Computed values

With HSE06, we obtain for CeAgAs2 in P4/nmm a density of states within about 0.2 eV of the Fermi level of 0.258 states/eV per atom, a spin polarisation near the Fermi level of 19.86 % and a largest spin moment on one atom of 0.925 μB. As measured, CeAgAs2 (orthorhombic HfCuSi2 derivative, Pbcm) has an ordered moment of 1 μB (powder, for Ce, neutron diffraction).
With HSE06, we obtain for neutral C at an interstitial site (C(i)) in Pd6TaTe in P4/mmm (32-atom cell, from the pure elements) (remark: doubtful: it includes the strain energy of another functional's geometry) a formation energy of 2.62 eV.
Calculations on the PdRu6Nb5(001) surface in Immm (6.4 Å film) with HSE06 yield a work function of 4.73 eV.
With PBEsol, we obtain for the 2H-Au(11-20) surface (8.5 Å film) (remark: doubtful) a density of states within about 0.2 eV of the Fermi level of 0.210 states/eV per atom.
Calculations on Pd at the Ru position (Pd(Ru)) in CoIrRu in I4mm (1 in 9) with PBEsol yield a substitution energy of 0.19 eV.
With MACE-MPA-0 (machine-learned potential), we obtain for AlGaP2Te4Se4 in P1 a shear modulus (Hill average) of 9.17 GPa, a Young's modulus (Hill average) of 23.51 GPa, a highest zone-centre vibration of the computed cell of 377.3 cm⁻¹, an energy of mixing from AlPTe2Se2 and GaPTe2Se2 in the P1 structure of -0.398 meV/atom, a Poisson's ratio (Hill average) of 0.282 and a longitudinal speed of sound in a polycrystal of 2.640 km/s.
Calculations on neutral C at an interstitial site (C(i)) in Sn2GaTi6 in P31m (27-atom cell) with PBEsol yield a density of states within about 0.4 eV of the Fermi level of 0.897 states/eV per atom.
Calculations on the Ni2Mn(001) surface in I41/amd (16.2 Å film) with HSEsol yield a work function of 4.50 eV.
Calculations on neutral interstitial As (As(i)) in Al2Ga5As5Sb2 in P1 (28-atom cell) with PBEsol yield a theoretical gap between filled and empty levels of 0.000 eV.
Calculations on a 2D slab of CrTe2I in C2/m (1 layer) with HSE06+D3(BJ) yield an electron affinity of 4.27 eV.
Calculations on GaNbZr in I4/mmm with LDA yield a density of states within about 0.2 eV of the Fermi level of 0.847 states/eV per atom.
Calculations on Cr substituting for Pt in fluorite-type PtAl2 in Fm-3m (1 in 8) with HSE06 yield a density of states within about 0.4 eV of the Fermi level of 0.357 states/eV per atom, a spin polarisation near the Fermi level of -4.59 %, a net spin moment of the cell of 5.178 μB and a largest spin moment on one atom of 4.039 μB.